PBEsol gives Zn2Au2Sr [#139] a volume of 20.7 Å³ per atom.
When unstrained Pt (Fm-3m) is measured, the volume is 15.09 Å³/atom (diffraction). SCAN+rVV10 gives Pt (platinum) [#225] (+1% uniaxial strain along [111]) a volume of 14.8 Å³ per atom.
vdW-DF2 predicts that Mn3Ge [#194] has a volume of 12.8 Å³ per atom.
r²SCAN predicts that AuK2H5 [#107] has a volume of 17.1 Å³ per atom.
TM predicts that SnTaBa2O6 [#123] (-1.5% uniaxial strain along [110]) has a volume of 14.5 Å³ per atom.
Experiment gives Pt3Mn (Pm-3m) a volume of 14.83 Å³/atom (diffraction). PBEsol gives L12 Pt3Mn [#221] a volume of 14.5 Å³ per atom.
MACE-MPA-0 (machine-learned potential) gives ZnPdLu2O6 [#148] a volume of 12.2 Å³ per atom.
PET-OMat-S (machine-learned potential) gives WCo5 [P-62m] a volume of 11.3 Å³ per atom.
LDA gives YGe2TaO8 [I-4m2] a volume of 11.7 Å³ per atom.
MACE-MPA-0 (machine-learned potential) predicts that CuLa3Ge3 [#44] has a volume of 25.1 Å³ per atom.
LDA gives MoK3O3F3 [#146] a volume of 15.5 Å³ per atom.
When unstrained KSrCO3F (P-6m2) is measured, the volume is 16.07 Å³/atom (293 K, diffraction). PBEsol gives KSrCO3F [P-6m2] (-3% biaxial strain in the (0001) plane) a volume of 15.2 Å³ per atom.
r²SCAN predicts that Sn4S7Se [R3m] (at 3 GPa) has a volume of 22.7 Å³ per atom.
Experiment gives CuS (P63/mmc) a volume of 16.96 Å³/atom (295 K, diffraction). BLYP gives CuS [Fm-3m] a volume of 15.9 Å³ per atom.
r²SCAN gives Mg2Sc2Ni [I4/mmm] (-2% biaxial strain in the (001) plane) a volume of 20.0 Å³ per atom.
Experiment gives Pd2Si (P-62m) a volume of 13.94 Å³/atom (diffraction). PBEsol gives Pd2Si (palladium silicide) [#71] a volume of 13.8 Å³ per atom.